First-principles data

According to r²SCAN, Li7MgN3 (R-3m) has an atomic volume of 9.0 A^3/atom.
At the r²SCAN level, actinium(III) oxide (P-3m1) shows an atomic volume of 18.3 A^3/atom. Experimentally, it has a volume of 18.16 Å³/atom (diffraction).
At the r²SCAN level, tantalum(IV) oxide (P21/c) shows an atomic volume of 11.7 A^3/atom. In the lab, TaO2 (I41/a) shows a volume of 11.31 Å³/atom (diffraction).
According to r²SCAN, Tl3SeF (P21/m) has an atomic volume of 28.6 A^3/atom.
At the r²SCAN+rVV10 level, GaIrS3 (Cmc21) shows an atomic volume of 18.6 A^3/atom.
According to r²SCAN, VPt6Be (Fm-3m) has an atomic volume of 14.3 A^3/atom.
According to r²SCAN, Pt2InSbS2 (P21) has an atomic volume of 19.5 A^3/atom.
According to r²SCAN+rVV10, CsHPO3 (P-1) has an atomic volume of 18.0 A^3/atom.
At the r²SCAN level, NaNiMn2O6 (Cmcm) shows an atomic volume of 11.9 A^3/atom.
At the r²SCAN+rVV10 level, PtGeBr6 (R-3) shows an atomic volume of 30.4 A^3/atom.
According to GGA-PBE, LiMgCuSi (F-43m) has an atomic volume of 14.0 A^3/atom.
According to r²SCAN+rVV10, BeNiI (P4/nmm) has an atomic volume of 21.1 A^3/atom.
According to r²SCAN+rVV10, cuprous aluminum tetrabromide (P-42c) has an atomic volume of 27.8 A^3/atom. Measurements on it find a volume of 29.04 Å³/atom (293 K, diffraction).
At the r²SCAN+U level, RbFe2OF5 (I41md) shows an atomic volume of 15.2 A^3/atom.
At the HSE level, Na2PdS2 (Cmc21) shows an atomic volume of 20.1 A^3/atom.
According to r²SCAN, Ca2FeCo2Ge5 (Ibam) has an atomic volume of 16.5 A^3/atom.
At the HSEsol level, CaAg4SnTe4 (P2/m) shows an atomic volume of 26.6 A^3/atom.
At the r²SCAN level, Na3ScBr6 (P-31c) shows an atomic volume of 30.0 A^3/atom. In experiments on Na3ScBr6 (P-31c), the volume is 29.78 Å³/atom (diffraction).
At the r²SCAN+D4 level, MoO(OH)3 (P1) shows an atomic volume of 9.6 A^3/atom.
At the r²SCAN level, Re2CoRuOs4 (Amm2) shows an atomic volume of 13.6 A^3/atom.
At the GGA-PBE level, MgPd2Bi (Fm-3m) shows an atomic volume of 18.9 A^3/atom.
At the GGA-PBE level, CsLi5Se3 (P4/nmm) shows an atomic volume of 22.1 A^3/atom.
At the GGA-PBE level, LaGa2 (P6/mmm) shows an atomic volume of 24.2 A^3/atom. Measurements on LaGa2 (P6/mmm) find a volume of 23.72 Å³/atom (293 K, diffraction).
According to HSEsol, KCaP (P-6m2) has an atomic volume of 33.6 A^3/atom.